Calculated properties

crystal  space group  system  functional  volume per atom [Å^3/atom]  experimental value
Na5InP6O18  P1  -  r2SCAN+rVV10  13  -
yttrium gallium chromium oxide Y3Ga3Cr2O12  Ia-3d, no. 230  -  r2SCAN+U  12  -
ScSbO4  P2/c, no. 13  -  DFT-r2SCAN  12  -
Mn3Fe  Pm-3n  -  DFT-r2SCAN  13  -
barium osmium boride BaOs4B4  P4_2/n, no. 86  -  DFT-r2SCAN  13  -
YTc3Si2  Amm2  no spin  r2SCAN+rVV10  16  -
Li-Au compound LiAu7  Fm-3m, no. 225  -  DFT-r2SCAN  17  -
MgCd2Sb2  P-3m1  -  r2SCAN+rVV10  26  -
molybdenum technetium germanide MoTc2Ge  P4_2/mmc, no. 131  -  DFT-r2SCAN  14  -
Ra-Hg-Sn-Bi compound Ra8Hg4Sn3Bi  Pmm2, no. 25  -  DFT-r2SCAN  43  -
ordered Hf0.5Zr0.5O2  P2_1, no. 4  -  DFT-r2SCAN  11  -
beryllium nickel oxide Be2NiO3  P-4m2, no. 115  -  DFT-r2SCAN  8  -
lithium calcium germanide Li4CaGe4  Cmmm, no. 65  no spin  DFT-r2SCAN  19  -
AlGe2AsO8  Immm, no. 71  -  DFT-r2SCAN  9  -
Ti-Co-In compound TiCo4In11  P2/m, no. 10  -  DFT-r2SCAN  20  -
cerium beryllium chromium oxide Ce3Be3Cr2O12  Ia-3d, no. 230  -  r2SCAN+U  11  -
La2PoTe3  P-4m2  -  r2SCAN+rVV10  33  -
protactinium technetium germanide PaTcGe  Pnma, no. 62  -  DFT-PBEsol  18  -
yttrium gold carbide Y2AuC2  I4/mmm, no. 139  -  DFT-r2SCAN  17  -
copper zinc sulfide Cu2ZnS3  Cc, no. 9  -  DFT-r2SCAN  18  -
potassium tin antimonide KSnSb  P6_3mc, no. 186  -  DFT-r2SCAN  37  volume = 35.89 Å³/atom (diffraction)
cesium auride  P6_3/mmc, no. 194  -  r2SCAN+rVV10  39  CsAu (Pm-3m): volume = 38.60 Å³/atom (293 K, diffraction)
ZnMnS2  Pna21  -  DFT-HSE06  21  -
calcium magnesium tin antimonide CaMgSn2Sb4  R-3m, no. 166  -  r2SCAN+rVV10  29  -